DFT results

Crystal	Symmetry	System	Functional	Remark	Result	observed
CaMg3Rh4N4	I-42m	-	GGA-PBEsol	-	ΔHf -0.35 eV/atom	-
In4Al3GaO12	P-1	-	GGA-PBEsol	-	GH 101.1 GPa; VRH Young's modulus 260.2 GPa; Poisson's ratio (Voigt–Reuss–Hill average) 0.287; longitudinal sound velocity vl (polycrystalline) 7.138 km/s; transverse acoustic velocity vT in polycrystalline form 3.898 km/s	-
PbIn₂MgCl₆	R3, No. 146	-	PET-MAD-S 1.6 (machine-learned potential)	without LO-TO splitting	ω_max(Γ) 267 cm⁻¹	-
thortveitite-type indium germanate	-	+1% biaxial strain in the (001) plane	GAM	-	atomic volume 13.7 Å³/atom	unstrained In2Ge2O7 (C2/m): volume 12.54 Å³/atom (diffraction)
Sn₄AgCdMg₂Sr₂	C222, No. 21	-	GGA-PBEsol	-	ΔHf -0.44 eV/atom	-
CuNiZn	Imma, No. 74	-	GGA-PBEsol	-	atomic volume 12.2 Å³/atom	-
LiSeS₇	Cm, No. 8	-	BEEF-vdW	-	ΔHf -0.15 eV/atom	-
La₄SiSeS₂	P2/m, No. 10	-	optB88-vdW	-	calculated band-gap energy 0.00 eV	-
Ru₂HfSi₂	I4/mmm, No. 139	-	HSE12s+SOC	-	calculated band-gap energy 0.00 eV	-
Ti₂CaSrN₄	P4mm, No. 99	-	HSE	-	ΔHf -1.48 eV/atom	-
La2PSb	P4/mmm	on the lattice of La2AsSb	r²SCAN	-	DOS within ~0.2 eV of EF 0.046 states/eV per atom	-
ReNbSeTe₃	P3m1, No. 156	-	PBEsol+SOC	-	DOS within ~0.2 eV of EF 0.801 states/eV per atom; max. abs. orbital moment on a single atom 0.043 μB	-
Ti₂Hf₂N₃	Imm2, No. 44	-	GGA-PBEsol	-	compression modulus 236 GPa	-
Hf₅S₃Se₅Te₂	P3m1, No. 156	+4.5% biaxial strain in the (0001) plane	r2SCAN+D3(BJ)	-	atomic volume 27.1 Å³/atom	-
PdPtMg₄Ge₂	P6̄m2, No. 187	-	r²SCAN	-	atomic volume 17.7 Å³/atom	-
SnCd₄GeO₈	C2/m, No. 12	+1% biaxial strain in the (010) plane	HSE12	-	calculated band-gap energy 2.34 eV	-